Simulation summary

We ran r²SCAN on YB6 (space group P4/mmm, No. 123) and found that its wavenumber of the lowest optical phonon at the Γ point is -20 cm⁻¹ and its frequency of the highest optical mode at q = 0 neglecting LO–TO splitting is 1345 cm⁻¹.

We ran r²SCAN+rVV10 on SiTeSe (space group Cc, No. 9) and found that its mean atomic volume is 29.5 Å³/atom.

When TcTa (space group Pm-3m, No. 221) is calculated with r²SCAN, the mass per unit volume is 14.52 g/cm^3, the formation energy ΔEcp relative to the most competing phases is -181 meV per atom, the cohesion energy is 7.69 eV/atom and the density of states at the Fermi level is 0.21 per eV per atom.

We ran r²SCAN on SrS2 (space group C2/c, No. 15) and found that its isochoric thermal pressure coefficient γV at 300 K from r²SCAN is 2.06 MPa/K and its (∂T/∂P)_S at 300 K (r2SCAN) is 9.7 K/GPa.

We ran GW (G0W0 from r²SCAN) on Y2GeO5 (space group C2/c, No. 15) and found that its computed Eg is 6.59 eV.

When rhombohedral MnCoLa2O6 is calculated with r²SCAN+U, the enthalpy of formation is -2.84 eV/atom.

We ran r²SCAN on InHg2Mg3 (space group Pmma, No. 51) and found that its enthalpy of formation is -0.19 eV/atom.

We ran r²SCAN+rVV10 on AuCsSe (space group Cmcm, No. 63) and found that its mass per unit volume is 6.49 g/cm^3, its formation energy ΔEcp relative to the most competing phases is -35 meV per atom and its cohesion energy is 3.29 eV/atom.

We ran Boltzmann equation in PET-OMat, on a structure that the potential relaxed and DFT didn't on UCaBa2O6 (space group P21/c, No. 14) (temperature: 300) and found that its isotropic average of the lattice thermal conductivity κl at 300 K from MLP-based BTE calculations is 1.53 W/mK, its BTE-calculated κ_latt in the direction of easiest heat flow at 300 K (ML interatomic potential) is 1.72 W/mK, its LTC in the most thermally resistive direction at 300 K from the phonon Boltzmann equation with MLIP force constants is 1.33 W/mK, its ratio of largest to smallest principal lattice thermal conductivity at 300 K from the phonon Boltzmann equation with a machine-learnt potential is 1.29, its directionally averaged lattice thermal conductivity κL of the isotopically pure crystal at 300 K from the phonon BTE with an ML potential is 1.53 W/mK and its MLIP-predicted mean relative line width of the phonon modes at 300 K from the Peierls-Boltzmann equation is 3.9 %.

We ran r²SCAN+rVV10 on ordered Rb1.5Li1.5As (space group R-3m, No. 166) and found that its net magnetization is 0.00 Bohr magnetons per atom.

When marcasite RuP2 is calculated with HSE06, the computed direct band gap is 1.78 eV.

When CuRuLa2I (space group R3m, No. 160) is calculated with r²SCAN, the spin polarization P of the electric current (P < 0 for minority spin) is 0.0 %, the ħω_p (minimum over directions) is 1.72 eV, the largest principal plasma frequency is 2.10 eV, the electron mean free path–resistivity product λρ_0 is 32.4 10⁻¹⁶ Ω m², the ρ0λ along the optimal transport axis is 29.3 10⁻¹⁶ Ω m² and the ρλ figure of merit along the least favorable axis is 41.1 10⁻¹⁶ Ω m².

We ran r²SCAN+rVV10 on Li5Ca4MgAs5 (space group R3m) and found that its computed Eg is 1.52 eV.

When SbF3 (space group Cmc21) is calculated with r²SCAN, the mean atomic volume is 17.0 Å³/atom. When SbF3 (Ama2) is measured, the volume is 16.76 Å³/atom (diffraction).

We ran derived from HSE06 and from r²SCAN's bands fitted to HSE06's (with spin-orbit coupling) on MgLi4SeS2 (space group R-3m, No. 166) (temperature: 300, bands: hse06, carriers: holes, doping: 19) and found that its computed energy gap including spin-orbit interaction is 4.06 eV.

We ran r²SCAN+rVV10 on Sn2Cs2O3 (space group P21, No. 4) and found that its net magnetization is 0.00 Bohr magnetons per atom.

We ran a learned potential, quasi-harmonic to first order, on a structure that the potential relaxed and DFT didn't on NiSi4P3 (space group Pmm2) and found that its αL (directional avg., 300 K, ML potential) is 3.2 ppm/K, its average coefficient of linear thermal expansion between 300 and 1000 K from a machine-learned interatomic potential is 4.3 ppm/K, its Grüneisen parameter γ at 300 K (MLIP) is 0.56, its thermal pressure coefficient at 300 K from a machine-learning potential is 1.04 MPa/K, its linear thermal expansion coefficient along the a axis at 300 K from a machine-learning potential is 4.7 ppm/K and its αb (300 K, MLIP) is 1.8 ppm/K.

When Cs2SrCl4 (space group I4/mmm) is calculated with r²SCAN+rVV10 (remark: without LO-TO splitting), the highest Γ-point phonon frequency is 193 cm⁻¹.

We ran PBEsol, Reuss's bound at 300 K on Ag3Ba2Ge5 (space group P-4m2, No. 115) and found that its PBEsol-calculated K_Reuss at 300 K is 61.2 GPa.

We ran r²SCAN on SrLiH2Br (space group P4mm, No. 99) and found that its mean atomic volume is 19.4 Å³/atom.

When HfNaCsF6 (space group Pnma, No. 62) is calculated with r²SCAN+rVV10, the mass per unit volume is 4.80 g/cm^3, the formation energy ΔEcp relative to the most competing phases is 20 meV per atom and the cohesion energy is 5.25 eV/atom.

When CaKCl3 (space group Pm-3m, No. 221) is calculated with r²SCAN, the electronic part of the relative permittivity at the r²SCAN level is 2.43.

We ran r²SCAN on SnSrNa5Sb (space group R3m, No. 160) and found that its mass per unit volume is 3.18 g/cm^3, its formation energy ΔEcp relative to the most competing phases is 53 meV per atom and its cohesion energy is 2.08 eV/atom.

When B1 PbS is calculated with an optimally tuned hybrid (PBE-based), the tuned short-range exact-exchange admixture is 18.1 % and the mean-square spread of the Wannier orbital chosen for optimal tuning is 4.16 Å².